1. HfZnCu2Se4 (C2): DFT-PBEsol cell length a 7.954 Å, cell parameter along the b axis 11.34 Å, c lattice constant 5.624 Å, ρ_calc 6.360 g/cm3, mean nearest-neighbour distance 2.421 Å, average distance from Hf to its 4 nearest neighbors 2.524 Å
2. chalcopyrite-type ZnGeP2 (110) surface, 5.8 Å film: HSE06@PBE electron affinity (EA) 5.0 eV; vs observed: ZnGeP2 (I-42d): electron affinity = 3.5 eV
3. rock-salt AgCl, Cd_Ag, 1 in 16: optB88-vdW (remark: doubtful: it includes the strain energy of another functional's geometry) substitutional energy 0.0 eV
4. InGaSe2 (P63mc), sheet, 1 layer: SevenNet-l3i5+D3(BJ) (machine-learned potential) energy of cleavage 0.3 J m-2
5. SnSi2CGe2 (P1), Al_Sn (next to 2 C and 2 Ge), 1 in 6: DFT-PBEsol substitutional energy -0.9 eV
6. Co4Fe3 (I4mm): DFT-PBEsol near-Fermi-level density of states (DOS, window half-width ≈ 0.4 eV) 0.959 states/eV per atom, spin polarization P close to the Fermi level -58.60 %, maximum site-projected spin moment 2.636 μB
7. 211 MAX phase AlNb2C, neutral V_Al, 32-atom cell: DFT-PBE near-Fermi-level density of states (DOS, window half-width ≈ 0.4 eV) 0.470 states/eV per atom
8. W12NbTa (Cmmm): DFT-PBE atomic volume 16 A^3/atom
9. rhombohedral WS2, two-dimensional (2D) nanosheet, 2 layers: HSE06@PBE (remark: doubtful) ionisation energy 5.5 eV; vs observed: WS2 (R3m): ionisation energy = 5.74 eV (film, 1 layer)
10. Ag3Cd (P63/mmc), (0001) surface, 9.5 Å film: DFT-PBEsol specific surface energy 0.9 J m-2
11. Ga2AlAs3 (010) surface (Cmc21), 3.5 Å film: DFT-r2SCAN calculated minimum direct band gap 2.549 eV
12. B1 AlN (110) surface, 21.5 Å film: DFT-HSE06 ionisation energy 5.4 eV; vs observed: AlN (P63mc): ionisation energy = 9.5 eV (air-exposed epitaxial film, unchanged after sputter and anneal, synchrotron ARUPS)
13. NiFeLi2O4 (100) surface (I-4m2), 5.9 Å film: PET-OMat-S (machine-learned potential) specific surface energy 0.7 J m-2
14. GaAl3As4 (P-43m): HSE06@PBE calculated band gap E_g 1.9 eV; vs observed: Ga0.25Al0.75As (alloy, F-43m): band gap = 2.0 eV (300 K, indirect, Schottky barrier photoresponse)
15. 2H-NbS2, two-dimensional (2D) nanosheet, 1 layer: vdW-DF-C09 electron work function 6.2 eV
16. TiZrC (11-20) surface (R3m), 8.0 Å film: PW91 electron work function 2.4 eV
17. Hf2CaBaO6 (I-42m): PBE0@PBE calculated band gap E_g 6.6 eV
18. Cu, (111) film, about 8 Å thick, with Pd for the outermost Cu: DFT (LDA) calculated band gap E_g 0.0 eV
19. RhLaGe3 (100) surface (I4mm), 8.8 Å film: WC specific surface energy 1.1 J m-2
20. AlScIn4As4N2 (P3m1): DFT-r2SCAN formation energy from the elements -0.4 eV atom⁻¹
21. scacchite (MnCl2) (R-3m), two-dimensional (2D) nanosheet, 3 layers: DFT-r2SCAN (remark: not the ground state) electron affinity (EA) 4.1 eV
22. ZnAgLi6 (10-10) surface (R-3m), 6.5 Å film: DFT-PBE electron work function 2.3 eV
23. Pd2CaGe2 (100) surface (I4/mmm), 8.7 Å film: DFT-PBE specific surface energy 0.9 J m-2
24. Hf3WO8 (P1): SevenNet-0 (machine-learned potential) Hill-averaged shear modulus G_H 66.40 GPa, Young's modulus E in the Hill approximation 174.3 GPa, highest zone-center phonon frequency of the computed cell 639.4 cm-1, ν_VRH 0.313, longitudinal wave velocity of the polycrystalline aggregate 4.931 km s⁻¹, transverse wave speed c_T in a polycrystalline solid 2.573 km s⁻¹
25. CdHf2 (I4/mmm): MACE-MPA-0 (machine-learned potential) formation energy from the elements -0.1 eV atom⁻¹
26. GaCo2LiO4 (010) surface (C2/m), 4.2 Å film: PBE+U ionisation energy 3.8 eV
27. Al4GaInSc2O12 (P1): revPBE (remark: doubtful: it includes the strain energy of another functional's geometry) formation energy from the elements -2.6 eV atom⁻¹
28. TiHfGe2 (Amm2): DFT-PBE near-Fermi-level density of states (DOS, window half-width ≈ 0.4 eV) 0.534 states/eV per atom
29. TiZrSi2 (010) surface (P21/m), 7.4 Å film: PET-MAD-S 1.6 (machine-learned potential) specific surface energy 2.0 J m-2
30. TaNb2N3 (P-6m2), Ru substituting for Nb, 1 in 8: DFT-PBE near-Fermi-level density of states (DOS, window half-width ≈ 0.4 eV) 0.203 states/eV per atom
31. 4H-Ag (0001) surface, 7.1 Å film: DFT-PBE near-Fermi-level density of states (DOS, window half-width ≈ 0.2 eV) 0.296 states/eV per atom
32. Ta2VSi6 (C222), (001) surface, 13.0 Å film: DFT-PBEsol electron work function 4.0 eV